DFT results

Mg4Al3 (P6/mmm, hexagonal) | DFT-r2SCAN | heat of formation 0.02 eV/atom
Cu16OsMo7O32 (P1, triclinic) | DFT-r2SCAN | heat of formation -1.30 eV/atom
Mg5Pd2 (P63/mmc, hexagonal) | DFT-r2SCAN | heat of formation -0.47 eV/atom [observed: formation enthalpy -328 kJ/mol, or -0.485 eV/atom (Mg5Pd2 intermetallic, 298 K, solution calorimetry in liquid Al)]
Cs16BrF15 (Fm-3m, cubic) | DFT-r2SCAN | heat of formation -2.72 eV/atom
Li2MoBr6 (R-3, rhombohedral) | r²SCAN+rVV10 | heat of formation -1.14 eV/atom
FeSb3 (Im-3) | DFT-r2SCAN | heat of formation 0.05 eV/atom
Ta4Nb3V (P4/mmm, tetragonal) | DFT-r2SCAN | heat of formation 0.01 eV/atom
Ti2NbAlB8 (P6/mmm) | DFT-r2SCAN | heat of formation -0.74 eV/atom